Calculated properties

formula & space group & case & functional & remark & result & expt. \\
\hline
Pt2MgCaO6 & R3 & - & PBEsol & - & Debye temperature (elastic) 431.6 K & - \\
Ag3Pd5 & Cmmm & uniaxially strained by +1.6% along [010] & HISS & - & atomic volume 16 Å³/atom & - \\
GaAu2AlBa & I-4m2 & using the BaMgAu2Ga cell parameters & LDA & - & DOS near EF (about ±0.2 eV) 0.594 states/eV per atom & - \\
ordered Cd0.4Zn0.6S0.4Se0.6 & Imm2 & - & LDA & - & computed band gap 0.7 eV & - \\
InN & P-6m2 & - & r2SCAN & - & atomic volume 13 Å³/atom & InN (P63mc): volume 15.39 Å³/atom (diffraction) \\
Pb3MgGeTe5 & R3m & - & r2SCAN & - & orientationally averaged effective hole mass (harmonic average) 0.140 m0 & - \\
Ga2O3 & Pbcn & - & G0W0+BSE & - & refractive index at 589 nm including excitonic effects 2.032 & Ga2O3 (β, C2/m): refractive index 1.95 (at 800 nm, approximate, anisotropy very small) \\
In3LiSb2Te2 & P-4m2 & - & PBEsol & - & elastic stiffness constant C33 39.59 GPa; elastic stiffness constant C44 16.65 GPa; Poisson's ratio (Voigt–Reuss–Hill average) 0.305; polycrystalline longitudinal sound velocity 3.147 km s⁻¹; polycrystalline transverse sound velocity 1.666 km s⁻¹; Debye temperature (elastic) 172.1 K & - \\
Al5In2As7 & I-4m2 & - & PBEsol & - & orientationally averaged effective hole mass (harmonic average) 0.181 m0; G_VRH 35.11 GPa; Hill-averaged Young's modulus 89.73 GPa; elastic stiffness constant C11 122.0 GPa; elastic stiffness constant C12 29.35 GPa & - \\
GaRhMg & P-62m & - & LDA & - & DOS near EF (about ±0.2 eV) 0.372 states/eV per atom & - \\
YCdRbBrCl5 & P1 & - & PET-MAD-S 1.6 (machine-learned potential) & - & bulk modulus K 14 GPa & - \\
KZrNO5 & C2/c & - & r2SCAN & without LO-TO splitting & highest optical phonon frequency at Γ 935 1/cm & - \\
CuRh2Nb & Fm-3m & - & HISS+SOC & - & DOS near EF (about ±0.2 eV) 0.162 states/eV per atom; average Fermi velocity 5.986 10⁵ m/s & - \\
IrBa & R-3m & at p = 4 GPa & r2SCAN & - & unit-cell edge length a 4.428 angstrom; cell parameter along the c axis 19.34 angstrom; volumetric mass density 9.999 g/cm3; mean NN distance 2.871 angstrom; shortest Ir–X distance (X in the first shell) 2.556 angstrom; longest Ir bond length in the first coordination shell 2.556 angstrom & - \\
IrLaMgGe2 & I-4m2 & - & LDA (VWN) & - & DOS near EF (about ±0.2 eV) 0.494 states/eV per atom & - \\
SnPt2HfCa & I-4m2 & - & PBEsol & - & formation energy from the elements -0.8 eV per atom & - \\
HfCdN2 & R-3m & (0001) biaxial strain, ε = +1.6% & PBEsol & doubtful: two programs disagree under PBEsol & static εr 85 & - \\
ilmenite NiTiO3 & R-3 & -0.5% uniaxial strain along [0001] & r2SCAN & not the ground state & atomic volume 10 Å³/atom & unstrained NiTiO3 (R-3): volume 10.11 Å³/atom (diffraction) \\
Mg2Sc2Ni & I4/mmm & - & MACE-MPA-0 (machine-learned potential) & - & elastic stiffness constant C44 39.20 GPa; Poisson's ratio (Voigt–Reuss–Hill average) 0.271; polycrystalline longitudinal sound velocity 5.467 km s⁻¹; polycrystalline transverse sound velocity 3.062 km s⁻¹; Debye temperature (elastic) 371.1 K & - \\
D1a WNi4 & - & - & PBEsol & - & DOS near EF (about ±0.2 eV) 0.927 states/eV per atom & - \\
Pt2PdBaO6 & Cmmm & - & optB88-vdW & - & formation energy from the elements -1.2 eV per atom & - \\
AlInTe3 & R32 & - & r2SCAN & - & DOS near EF (about ±0.2 eV) 0.089 states/eV per atom & - \\
In4NP2As & Cm & - & GFN1-xTB (tight binding) & without LO-TO splitting & highest optical phonon frequency at Γ 403 1/cm & - \\
WGe2 & I4/mmm & +2% biaxial strain in (001), no Poisson relaxation & PBEsol & - & lowest optical phonon frequency at Γ (imaginary shown as negative) 152.2 1/cm & - \\